Compound	Symmetry	Case	measured	Method	Remark	Result
HfPtSe4	P2/m	-3.6% biaxial strain in the (100) plane	-	HSE06	doubtful: the run may have ended in a false, metastable or unconverged electronic or spin state	computed band gap 0.00 eV
Zr2VWSe8	-	sheet, on the lattice of Zr2VWS8	-	PBE	doubtful	magnetic moment 0.15 μB per atom
orthorhombic Ba<sub>2</sub>LaAg<sub>3</sub>O<sub>7</sub>	Pmmm	-	-	PET-OMat-S (machine-learned potential)	without LO-TO splitting	highest zone-center phonon 616 cm⁻¹
trigonal CoNiIn	P3m1	biaxially strained by +2% in the (0001) plane	-	LDA	-	magnetic moment 0.36 μB per atom
orthorhombic Ba<sub>10</sub>InAl<sub>10</sub>Sn	Pmm2	-	-	MACE-MPA-0 (machine-learned potential)	-	volume 32.7 Å³ per atom
alpha-silicon nitride	P31c	biaxially strained by +0.5% in the (11-20) plane	-	MACE-MPA-0 (machine-learned potential)	-	energy relative to the unstrained cell 0.761 meV/atom; mean in-plane stress, positive in tension 2.279 GPa
orthorhombic DyCoSi	Pnma	-	-	LDA	-	magnetic moment 1.63 μB per atom
AgCrTe2	P-3m1	-	-	PET-OMat-S (machine-learned potential)	-	formation energy -0.13 eV per atom
TiSn2Si3O12	P2	-	-	PBEsol	doubtful	hole mass (harmonic mean over directions) 6.008 m_e
hexagonal Fe<sub>7</sub>Mo	P-6m2	P = 4 GPa	-	LDA	-	density of states within about 0.2 eV of the Fermi level 1.145 states/eV per atom
hexagonal ZrSiC<sub>2</sub>	P6<sub>3</sub>mc	-	-	PBE	-	electron effective mass 0.22 electron masses
tetragonal HfTiN<sub>2</sub>	P4/mmm	-	-	r2SCAN	-	elastic Debye temperature 640.3 K
monoclinic CuSe<sub>2</sub>O<sub>5</sub> (copper diselenite)	C2/c	biaxially strained by -0.75% in the (010) plane	-	LDA+U	not the ground state	magnetic moment 0.00 μB per atom
tetragonal Sr<sub>2</sub>HfTiO<sub>6</sub>	I4/m	-	-	PBEsol	-	volume 12.6 Å³ per atom
1T-palladium ditelluride	-	P = 1.5 GPa	-	r2SCAN	-	lowest optical phonon at the zone centre (negative if imaginary) 72.26 cm⁻¹
tetragonal KLi<sub>3</sub>H<sub>8</sub>N<sub>4</sub>	I-4	in the unit cell of AgLi<sub>3</sub>H<sub>8</sub>N<sub>4</sub>	-	PBEsol	-	mean distance to the nearest neighbour 1.308 Å; mean distance from the K site to its 14 nearest neighbours 2.677 Å
monoclinic Mg<sub>4</sub>IBr<sub>7</sub>	Cm	-	-	PBE0	-	computed band gap 4.73 eV
monoclinic InGa<sub>3</sub>O<sub>6</sub>	Cm	-	-	MACE-MPA-0+D3(BJ) (machine-learned potential)	-	bulk modulus 87 GPa
monoclinic CoPtPd<sub>2</sub>Si<sub>4</sub>	Pm	-	-	WC	-	computed band gap 0.00 eV
tetragonal K<sub>5</sub>ClBr<sub>4</sub>	I4/mmm	-	-	PBE	without LO-TO splitting	highest zone-center phonon 156 cm⁻¹
trigonal Au<sub>3</sub>CuSn<sub>4</sub>	P-3m1	-	-	PBEsol	-	density of states within about 0.2 eV of the Fermi level 0.347 states/eV per atom
orthorhombic MoNbS<sub>4</sub>	Cmmm	-	-	r2SCAN	-	density of states within about 0.2 eV of the Fermi level 0.642 states/eV per atom
beta-manganese dioxide	P4<sub>2</sub>/mnm	biaxially strained by -1.5% in the (001) plane	unstrained MnO2 (P42/mnm): ordered moment 2.34 μB (for Mn)	LDA+U	-	largest spin moment on one atom 2.464 μB
tetragonal VMoN<sub>2</sub>	P4/mmm	P = 9 GPa	-	LDA	doubtful	mean Fermi velocity 4.099 10⁵ m/s; largest spin moment on one atom 0.000 μB